Simulation summary

Crystal	Symmetry	Case	Method	Remark	Result	measured
ordered Mg0.5Zn0.5Te (11-20) surface	P3m1, trigonal	8.8 Å film	PBE	-	ionization potential 5.57 eV	-
NiAs-type CuSn (10-10) surface	P63/mmc, hexagonal	10.9 Å film	LDA	doubtful: it includes the strain energy of another functional's geometry	surface energy 1.13 J/m²	-
rutile-type silicon dioxide	-	neutral F interstitial, 24-atom cell	PBEsol+D3(BJ)	-	calculated widest gap near the Fermi level 3.445 eV; calculated gap between filled and empty levels 1.093 eV	undoped SiO2 (P42/mnm): optical gap = 8.75 eV (single crystal, 290 K, optical absorption threshold)
delta-tungsten mononitride (11-20) surface	P-6m2, hexagonal	14.3 Å film	PBE+rVV10L	-	work function 4.59 eV	WN (phase not stated): work function = 5 eV
NbTiCN	P4/mmm, tetragonal	-	PBEsol	without LO-TO splitting	highest zone-center phonon frequency 610 cm⁻¹	-
orthorhombic lead(II) chloride	-	-	HSE06@PBE	-	calculated band gap 4.76 eV	band gap = 4.86 eV (orthorhombic, 5 K, from n=1 and n=2 excitons, assumed hydrogenic, exciton series)
CdMg2O3	P-3m1, trigonal	P replacing O (next to 3 Cd and 3 Mg), 1 in 12	PBE	-	substitution energy 6.14 eV	-
Ga3PBi2 (100) surface	Imm2, orthorhombic	6.4 Å film	PBEsol	doubtful	density of states within about 0.2 eV of the Fermi level 0.124 states/eV per atom	-